Calculated properties

[DFT (LDA)] CdAu3 in #221: c44 = 35.88 GPa, Poisson's ratio (Voigt–Reuss–Hill average) = 0.428, polycrystalline longitudinal elastic wave velocity vl = 3.414 km s⁻¹, transverse wave speed cT in a polycrystalline solid = 1.210 km s⁻¹, Debye temperature ΘD from the average sound velocity = 158.8 K
[DFT (PBEsol)] B2 YMg: c44 = 40.44 GPa, Poisson's ratio (Voigt–Reuss–Hill average) = 0.286 [expt.: C44 = 39 GPa]
[DFT (PBEsol)] Mo (molybdenum) in #229, under 5 GPa pressure: c44 = 112.2 GPa, Poisson's ratio (Voigt–Reuss–Hill average) = 0.310, polycrystalline longitudinal elastic wave velocity vl = 6.713 km s⁻¹, transverse wave speed cT in a polycrystalline solid = 3.523 km s⁻¹, Debye temperature ΘD from the average sound velocity = 475.4 K [expt.: Mo (Im-3m) at ambient pressure: C44 = 109 GPa (single crystal, 293 K), transverse speed of sound = 3505 m/s (293 K), Debye temperature = 450 K (compiled low-temperature limit); Mo (bcc, Im-3m) at ambient pressure: Poisson's ratio = 0.31 (298 K), longitudinal speed of sound = 6370 m/s (298 K)]
[DFT (LDA)] body-centered cubic sodium, under 4 GPa pressure: c44 = 11.03 GPa, Poisson's ratio (Voigt–Reuss–Hill average) = 0.397 [expt.: Na (Im-3m) at ambient pressure: C44 = 4.2 GPa (300 K), Poisson's ratio = 0.34]